PBEsol gives Al₂PdFe₂B₂ (Cmmm, #65) (-1.6% equibiaxial strain in (001)) a mean atomic volume of 10.2 A^3/atom. PBEsol gives NiCoCaSi₂ (I-4, #82) a mean atomic volume of 14.7 A^3/atom. r2SCAN+D3(BJ) predicts that AlSCl (R3m, #160) (uniaxial strain ε = +1.6% along [11-20]) has a mean atomic volume of 23.1 A^3/atom. rev-vdW-DF2 gives Ga₆TeSe₂S₃ (P3m1, #156) (uniaxial strain ε = +1.5% along [1-100]) a mean atomic volume of 24.4 A^3/atom. PET-OMat-S (machine-learned potential) predicts that Ni₃Pt₄Mo (I4/mmm, #139) has a mean atomic volume of 13.8 A^3/atom. HSEsol gives φ-In₂Ag (uniaxial strain ε = +1% along [110]) a mean atomic volume of 21.6 A^3/atom. Experimentally, unstrained In2Ag (I4/mcm) has a volume of 22.17 Å³/atom (diffraction). PET-OMat-S (machine-learned potential) gives Ga₃PAsSb (P3m1, #156) a mean atomic volume of 24.8 A^3/atom. r2SCAN+D3(BJ) predicts that C₄H₅I₃O₃ (P-1, #2) (at 6 GPa) has a mean atomic volume of 12.4 A^3/atom. PET-OMAD-S (machine-learned potential) predicts that PdNbSi (Pnma, #62) has a mean atomic volume of 14.8 A^3/atom. PBEsol gives AlNiTi (P6₃/mmc, #194) a mean atomic volume of 13.5 A^3/atom. HSE06+D3 gives HfSn₄S₄Se₆ (P3m1, #156) a mean atomic volume of 25.2 A^3/atom. r2SCAN+D3(BJ) gives Ti2Mo2C3 (R-3m) a mean atomic volume of 11.3 A^3/atom. PBEsol+D3(BJ) gives Hg₃STe₂ (C2, #5) (C2 configuration, 48% heteroatomic pairs) (remark: doubtful: it relaxed to a cell whose proportions differ from the given one's by over 8%) a mean atomic volume of 25.6 A^3/atom. rev-vdW-DF2 gives WSSe (P3m1, #156) a mean atomic volume of 19.3 A^3/atom. PET-MAD-S 1.6 (machine-learned potential) gives InSb (Cmcm) a mean atomic volume of 28.5 A^3/atom. Experiment gives InSb (F-43m) a volume of 33.85 Å³/atom (diffraction). PBEsol gives iridium monophosphide (Pnma, #62) a mean atomic volume of 14.2 A^3/atom. rev-vdW-DF2 gives ordered Sn₀.₅Si₀.₅C (Pmm2, #25) a mean atomic volume of 15.0 A^3/atom. PBEsol predicts that gallium(II) selenide (Fm-3m, #225) has a mean atomic volume of 20.0 A^3/atom. Measurements on GaSe (P63/mmc) find a volume of 24.13 Å³/atom (diffraction). LDA predicts that molybdenum(VI) oxide-II (-0.5% equibiaxial strain in (001)) has a mean atomic volume of 11.8 A^3/atom. Experiment gives unstrained MoO3 (Pnma) a volume of 12.68 Å³/atom (293 K, diffraction). HSE06 predicts that ZrMnY₂S₆ (R3, #146) (-0.8% equibiaxial strain in (10-10)) has a mean atomic volume of 22.8 A^3/atom. r2SCAN+rVV10 predicts that Pb₂Ba₇Li₂P₁₂O₄₀ (P-1, #2) has a mean atomic volume of 14.1 A^3/atom. Experiment gives it a volume of 14.33 Å³/atom (296 K, diffraction). r2SCAN gives AgCuAu2Sn2 (Immm) (-2% uniaxial strain along [100]) a mean atomic volume of 19.2 A^3/atom. LDA predicts that Ni₃Pd₃Fe₂ (Pmmm, #47) (-3% equibiaxial strain in (001)) has a mean atomic volume of 11.7 A^3/atom. r2SCAN gives CoRhZr₄ (I422, #97) a mean atomic volume of 19.2 A^3/atom. PBEsol predicts that AgCr₂S₄ (Fd-3m, #227) (parallel spins) has a mean atomic volume of 17.7 A^3/atom. PBEsol gives Pt₃Co (P4/nmm, #129) a mean atomic volume of 14.0 A^3/atom. In the lab, Pt3Co (Pm-3m) shows a volume of 14.06 Å³/atom (diffraction). r2SCAN gives Co₈CuW₂Ti (P3m1, #156) a mean atomic volume of 12.1 A^3/atom. MACE-MPA-0+D3(BJ) (machine-learned potential) gives C4H20B4Cl2N2O6 (P-1) (at 3 GPa) a mean atomic volume of 8.6 A^3/atom. r2SCAN predicts that TaLaP₂ (R-3m, #166) has a mean atomic volume of 20.5 A^3/atom. r2SCAN gives Cu₅NiPt₄ (P4/mmm, #123) (+2% equibiaxial strain in (001)) a mean atomic volume of 13.1 A^3/atom. rev-vdW-DF2 gives Nb₃WS₇Te (Pm, #6) a mean atomic volume of 20.0 A^3/atom. r2SCAN predicts that In₃Cu₂Ti₃ (P-62m, #189) has a mean atomic volume of 17.3 A^3/atom.